Q: What does WC give for YLuCr<sub>2</sub>O<sub>8</sub> (I-4m2) (FM state)?
A: The magnetic moment is 0.17 μB/atom.

Task: estimate the HSE12s result for Fe<sub>2</sub>Co<sub>7</sub>Pt<sub>3</sub> (Cm) (biaxially strained by -3% in the (001) plane, cell otherwise fixed) (remark: doubtful: the run may have ended in a false, metastable or unconverged electronic or spin state).
Answer: magnetic moment 1.78 μB/atom

Q: What does DFT-PBEsol give for CrIr<sub>5</sub> (Cmmm) (parallel spin configuration)?
A: The magnetic moment is 0.14 μB/atom.

Task: estimate the DFT (r2SCAN) result for Pu<sub>2</sub>Pt<sub>2</sub>Ga (P4/mbm) (remark: not the ground state).
Answer: magnetic moment 2.03 μB/atom

Q: What does optPBE-vdW give for Y6RuO12 (R-3)?
A: The magnetic moment is 0.11 μB/atom.

Q: What does mBEEF give for LaCoGe (P4/nmm) (-2.25% biaxial strain in the (001) plane, other dimensions held)?
A: The magnetic moment is 0.11 μB/atom.

Task: estimate the WC result for URhAl (P-62m) (+2.25% uniaxial strain along [0001]).
Answer: magnetic moment 0.61 μB/atom
Experiment gives unstrained URhAl (P-62m) a saturation moment per atom of 0.35 μB (single crystal, 2 K, SQUID magnetometry).

Task: estimate the DFT-PBEsol result for MnNi<sub>5</sub> (Imm2) (remark: not the ground state).
Answer: magnetic moment 0.20 μB/atom

Task: estimate the DFT-PBEsol result for Fe<sub>6</sub>AlSnC<sub>2</sub> (Fm-3m).
Answer: magnetic moment 0.11 μB/atom

Q: What does DFT (r2SCAN) give for RhMn3Ag2 (Pm)?
A: The magnetic moment is 0.67 μB/atom.

Task: estimate the hybrid DFT (HSE06) result for UCuSb (P63/mmc).
Answer: magnetic moment 0.99 μB/atom

Task: estimate the DFT-PBEsol result for FeSe (P63/mmc).
Answer: magnetic moment 1.05 μB/atom

Task: estimate the DFT-PBEsol result for Pt4Ni (I4/mmm) (remark: doubtful).
Answer: magnetic moment 0.25 μB/atom

Task: estimate the DFT (r2SCAN) result for Pt<sub>2</sub>NiCo<sub>3</sub> (C2/m).
Answer: magnetic moment 1.20 μB/atom

Q: What does DFT-PBEsol give for Fe<sub>2</sub>Pt<sub>3</sub>Ni<sub>2</sub> (Cm)?
A: The magnetic moment is 1.12 μB/atom.

Q: What does LDA+U give for Sr2CoWO6 (Fm-3m)?
A: The magnetic moment is 0.30 μB/atom.

Q: What does DFT-PBEsol give for Pd3Co2In2 (C2/m) (+1.5% biaxial strain in the (100) plane)?
A: The magnetic moment is 0.46 μB/atom.

Q: What does revPBE0 give for ZnMn<sub>2</sub>TiO<sub>6</sub> (R3) (-0.75% equibiaxial strain in (0001))?
A: The magnetic moment is 0.20 μB/atom.

Task: estimate the PBE+U result for CsMn<sub>4</sub>O<sub>5</sub>F (P-4m2).
Answer: magnetic moment 0.00 μB/atom

Q: What does WC give for NaCrSe<sub>2</sub> (R-3m)?
A: The magnetic moment is 0.75 μB/atom.
In experiments on it, the saturation moment per atom is 0.75 μB (single crystal, in a saturating field, 2 K, SQUID magnetometry).

Q: What does DFT (r2SCAN) give for CrIr3 (Pm-3m)?
A: The magnetic moment is 0.35 μB/atom.

Q: What does DFT (r2SCAN) give for PuPd (Pnma)?
A: The magnetic moment is 2.76 μB/atom.

Q: What does vdW-DF2 give for CsVCl<sub>3</sub> (P6<sub>3</sub>/mmc) (remark: doubtful: the run may have ended in a false, metastable or unconverged electronic or spin state)?
A: The magnetic moment is 0.45 μB/atom.

Task: estimate the DFT-PBEsol result for VCo (P4/nmm).
Answer: magnetic moment 0.38 μB/atom

Task: estimate the LAK result for beta-Fe<sub>2</sub>O<sub>3</sub>.
Answer: magnetic moment 2.00 μB/atom
In the lab, Fe2O3 (phase not stated) shows a saturation moment per atom of 0.48 μB (saturation moment at 0 K, printed per Fe atom, ferromagnetic form).

Q: What does N12 give for SrYFe2O5 (P4/mmm)?
A: The magnetic moment is 0.66 μB/atom.

Q: What does DFT (r2SCAN) give for stannite-type CuMn2InSe4 (I-42m) (+1% uniaxial strain along [110], other dimensions held)?
A: The magnetic moment is 0.00 μB/atom.

Task: estimate the optB88-vdW result for Ag<sub>4</sub>Au<sub>5</sub>Mn (P2/m) (remark: not the ground state).
Answer: magnetic moment 0.42 μB/atom

Task: estimate the DFT (r2SCAN) result for NiSbO<sub>2</sub> (C222<sub>1</sub>) (AFM, alternating (001) planes).
Answer: magnetic moment 0.00 μB/atom

Q: What does LDA+U give for YCrO<sub>3</sub> (Pnma) (+1.6% uniaxial strain parallel to [100]) (remark: not the ground state)?
A: The magnetic moment is 0.60 μB/atom.

Task: estimate the DFT (r2SCAN) result for Ce<sub>2</sub>Ag<sub>2</sub>O<sub>2</sub>TeS (Imma).
Answer: magnetic moment 0.25 μB/atom

Task: estimate the DFT-PBEsol result for CuFeAs2O6 (R3).
Answer: magnetic moment 0.30 μB/atom